Calculations on Sn2Pb2MgS5 [R3m] with DFT (r2SCAN) yield a volume of 24.0 Å³/atom.
With r2SCAN0, we obtain for Be2SrK2F8 [R-3m] a calculated smallest direct gap of 10.86 eV.
Calculations on Y2C3 [I-43d] (at 16 GPa) with PBEsol+SOC yield a density of states within about 0.4 eV of the Fermi level of 0.347 states/eV per atom.
With PBEsol+SOC, we obtain for C12H24MnN6O2S4 [P21/c] (external pressure of 4 GPa) a largest spin moment on one atom of 4.327 μB and a largest orbital moment on one atom, in size of 0.002 μB.
With evGW@r2SCAN, we obtain for GeSiCSn [I212121] (uniaxial strain ε = +1% along [010]) a calculated smallest direct gap of 1.283 eV.
Calculations on V2TeSe6 [P-31m] (with the lattice vectors of Sn2TeSe6) with r2SCAN+D3(BJ) yield a density of states within about 0.2 eV of the Fermi level of 0.798 states/eV per atom, a spin polarisation near the Fermi level of 69.44 % and a largest spin moment on one atom of 1.605 μB.
With hybrid DFT (HSE06), we obtain for Pb2Hg6Se4Te3S [Fmm2] (on the lattice of Pb2Cd6Se4Te3S) a calculated band gap of 0.85 eV.
Measurements on unstrained BaSi2 (P-3m1) find a volume of 25.20 Å³/atom (diffraction). Calculations on cubic BaSi2 ((001) biaxial strain, ε = +2.4%) with SG4 yield a volume of 25.0 Å³/atom.